Simulation summary

With DFT (r2SCAN), we obtain for orthorhombic ordered Si0.25Ge0.75 [Imm2] a formation energy per atom of 0.02 eV/atom.
With PET-OMat-S (machine-learned potential), we obtain for TaRu3Si2 [P4/mmm] a volume of 13.7 Å³ per atom.
With r2SCAN+rVV10, we obtain for Ti2WCu [Fm-3m] a volume of 14.9 Å³ per atom.
Calculations on Sr2TlInBr5Cl [P1] with DFT (r2SCAN) (remark: doubtful: two programs disagree under PBEsol) yield a hole conductivity effective mass (directional harmonic mean) of 5.999 mₑ.
With r2SCAN+SOC, we obtain for orthorhombic InScHf6N2 [Amm2] (remark: doubtful: it includes the strain energy of another functional's geometry) a formation energy per atom of -0.85 eV/atom.
Calculations on rhombohedral HgCd4SSe4 [R3m] (+0.8% biaxial strain in the (0001) plane) with DFT-PBEsol yield a volume of 27.8 Å³ per atom.
Calculations on MnF3 [Pm-3m] with DFT-PBEsol yield a lowest optical phonon frequency at Γ (imaginary shown as negative) of 186.2 1/cm.
With DFT (r2SCAN), we obtain for orthorhombic InBiSb2Te6 [Imm2] a lattice parameter along the a axis of 4.438 Å, a lattice constant b of 6.312 Å, a lattice parameter c of 23.16 Å, a ρ_calc of 6.821 g/cc and a mean nearest-neighbour distance of 3.101 Å.
With vdW-DF, we obtain for tetragonal ZnAgMg2Ba [I4mm] a near-Fermi-level density of states (DOS, window half-width ≈ 0.2 eV) of 0.696 states/eV per atom.
With DFT-PBEsol, we obtain for orthorhombic Rb4IBr3F4 [Amm2] a bulk modulus B0 of 21 GPa.
With DFT-PBEsol, we obtain for Fr2BaSrF6 [Fm-3m] (remark: without LO-TO splitting) an ω_max(Γ) of 428 1/cm.
With vdW-DF-C09, we obtain for tetragonal RuIr3 [P4/mmm] a near-Fermi-level density of states (DOS, window half-width ≈ 0.2 eV) of 0.906 states/eV per atom and an average Fermi velocity of 6.396 10⁵ m/s.
Calculations on hexagonal BiTiS2 [P-6m2] with DFT-PBEsol yield a formation energy per atom of -1.02 eV/atom.
Calculations on Ca5Se4Te [Immm] with PET-OMat-S+D3(BJ) (machine-learned potential) yield a bulk modulus B0 of 49 GPa.
Calculations on tetragonal AlAg [P4/mmm] with DFT (r2SCAN) yield a (ρλ)_ab of 8.630 10⁻¹⁶ Ω m² and a (ρλ)_c of 8.799 10⁻¹⁶ Ω m².
Calculations on wolframite InTaO4 [P2/c] (-0.5% biaxial strain in the (001) plane) with HSE12s yield a calculated lowest direct band-gap energy E_dir of 5.944 eV, a strain-induced change in total energy of 0.605 meV per atom and an average of the two in-plane principal stresses (tension taken as positive) of -1.645 GPa.
Calculations on Zr2Al [I4/mmm] with DFT (r2SCAN) yield a volume of 20.7 Å³ per atom.
Calculations on Ga2GeS [I-42d] with hybrid DFT (HSE06) yield a calculated band-gap energy of 1.46 eV.
Calculations on Al2PSb [Pmc21] (+1% biaxial strain in the (001) plane) with DFT-PBEsol yield a calculated band-gap energy of 0.74 eV.
Calculations on VPt2Al [Fm-3m] (on the lattice of VNi2Al) with LDA (VWN) yield a near-Fermi-level density of states (DOS, window half-width ≈ 0.2 eV) of 1.109 states/eV per atom, an average Fermi velocity of 3.241 10⁵ m/s and a maximum local spin moment of 0.000 μ_B.
With DFT-PBEsol, we obtain for monoclinic PbK2STe [P21/m] a one-third of the trace of the high-frequency dielectric tensor of 5.655 and an orientationally averaged refractive index in the long-wavelength limit of 2.378.
Calculations on monoclinic bismuth(III) telluride [Cm] with PET-OMAD-S+D3(BJ) (machine-learned potential) yield a volume of 32.0 Å³ per atom. As measured, Bi2Te3 (R-3m) has a volume of 33.87 Å³/atom (diffraction).
Calculations on rhombohedral HfBi2SrO6 [R3] with DFT (r2SCAN) yield a lowest optical phonon frequency at Γ (imaginary shown as negative) of 71.45 1/cm.
With r2SCAN+D3(BJ), we obtain for rhombohedral PbBrI [R-3m] a volume of 39.2 Å³ per atom.
Calculations on hexagonal rhodium monoboride [P-6m2] with DFT (r2SCAN) yield a volume of 10.4 Å³ per atom.
Calculations on tetragonal Pd2YLa [P4/mmm] with HISS+SOC yield a near-Fermi-level density of states (DOS, window half-width ≈ 0.2 eV) of 0.589 states/eV per atom and an average Fermi velocity of 6.347 10⁵ m/s.
With vdW-DF2, we obtain for BaPdGe3 [Fmm2] a volume of 25.1 Å³ per atom.
With WC, we obtain for Ta2Zr2CN [P3m1] a near-Fermi-level density of states (DOS, window half-width ≈ 0.2 eV) of 0.612 states/eV per atom.
With rVV10, we obtain for SnSb2S2Te2 [R3m] (remark: without LO-TO splitting) an ω_max(Γ) of 220 1/cm.
Calculations on trigonal Ge6SiC [P3m1] (+0.75% biaxial strain in the (0001) plane) with DFT (r2SCAN) yield a calculated band-gap energy of 0.00 eV.
With DFT (r2SCAN), we obtain for tetragonal Pd2PtMg [P4/mmm] (+2% biaxial strain in the (001) plane) a lattice parameter along the a axis of 4.031 Å, a lattice parameter c of 3.779 Å, a ρ_calc of 11.69 g/cc, a mean nearest-neighbour distance of 2.763 Å, a shortest Pt–neighbor distance in the first coordination shell of 2.763 Å and a longest Pt–neighbour distance in the first coordination sphere of 2.850 Å.
Calculations on cubic PtRh [Pm-3m] with HSE12 yield a near-Fermi-level density of states (DOS, window half-width ≈ 0.2 eV) of 0.707 states/eV per atom and an average Fermi velocity of 7.880 10⁵ m/s.